First-principles data

According to r²SCAN, CuTcF7 (No. 15) has a calculated least direct gap of 0.57 eV.
According to HSE, stannite copper zinc silicon selenide has a calculated least direct gap of 1.57 eV and a calculated band gap with spin-orbit coupling of 1.53 eV. In experiments on Cu2ZnSiSe4 (Pmn21), the band gap is 2.35 eV (roughly, a direct gap, at room temperature, by electrolyte electroreflectance, on a single crystal). In experiments on Cu2ZnSiSe4 (wurtz-stannite, Pmn21), the smallest direct gap is 2.35 eV (300 K).